First-principles data

| compound | space group | case | functional | remark | result | lab value |
|---|---|---|---|---|---|---|
| TiRuAl2 | F-43m | +2.4% biaxial strain parallel to (001), zero out-of-plane strain | PET-MAD-S 1.6 (machine-learned potential) | - | energy relative to the unstrained cell 17.14 meV/atom; mean in-plane stress, positive in tension 7.724 GPa | - |
| In2GaP3 | P3m1 | - | GFN1-xTB (tight binding) | - | volume 25 Å³/atom | - |
| Cu2AlGaSe2Te2 | C2 | - | HSE06 | - | calculated band gap 1.5 eV | - |
| half-Heusler NbIrGe | F-43m | - | PET-OMat-S (machine-learned potential) | - | bulk modulus 189 GPa | - |
| MgZnO2 | Cmmm | -0.5% biaxial strain in the (001) plane | r2SCAN | - | calculated band gap 2.6 eV | MgZnO2 (alloy, P63mc): band gap = 4.5 eV (film) |
| MoAl | Fd-3m | - | PBEsol+DMFT | - | largest lasting moment of a d shell in the paramagnet 0.000 μB; largest instantaneous moment of a d shell 1.726 μB; mass enhancement of the quasiparticles 1.089 | - |
| ScAuO2 | R-3m | - | SevenNet-0 (machine-learned potential) | - | elastic constant C44 12.61 GPa; Poisson's ratio (Hill average) 0.391; longitudinal speed of sound in a polycrystal 4.737 km/s; transverse speed of sound in a polycrystal 2.006 km/s; elastic Debye temperature 278.5 K | - |
| Fr2KI3 | P-3m1 | - | r2SCAN | - | lattice constant a 5.372 Å; lattice constant c 13.45 Å; density 4.276 g/cm³; mean distance to the nearest neighbour 3.781 Å; mean distance from I to its 6 nearest neighbours 3.833 Å | - |
| Ag2ZnGeSe4 | I-4 | - | PBEsol | - | lowest optical phonon at the zone centre (negative if imaginary) 20.60 cm⁻¹; mean lattice thermal conductivity at 300 K 0.860 W/(m K); lattice thermal conductivity across the c axis at 300 K 0.889 W/(m K); lattice thermal conductivity along the c axis at 300 K 0.800 W/(m K); mean lattice thermal conductivity at 300 K with a single isotope of each element 0.862 W/(m K) | - |
| Na2Al2P2S | C2/m | - | r2SCAN | - | formation energy -0.9 eV/atom | - |
| ScPdAu4 | C2/m | - | PBEsol | - | density of states within about 0.2 eV of the Fermi level 0.433 states/eV per atom; shear modulus (Hill average) 46.05 GPa; Young's modulus (Hill average) 126.3 GPa; Drude plasma energy (mean over directions) 4.383 eV; resistivity times mean free path, ρλ (mean over directions) 14.83 10⁻¹⁶ Ω m²; Poisson's ratio (Hill average) 0.371 | - |
| Sc2InYN4 | C2/m | - | PBEsol | - | bulk modulus 190 GPa | - |
| TiPtTe4 | P-3m1 | - | optB88-vdW | - | formation energy -0.6 eV/atom | - |
| NiAlAs | F-43m | - | LDA | without LO-TO splitting | highest zone-center phonon frequency 277 cm-1 | - |
| In2PbI6 | R3 | - | PBEsol | doubtful | mean electronic relative permittivity 6.520; long-wavelength refractive index (mean over directions) 2.554 | - |
| RbKZnO2 | I4mm | - | r2SCAN | - | hole mass (harmonic mean over directions) 2.294 m_e | - |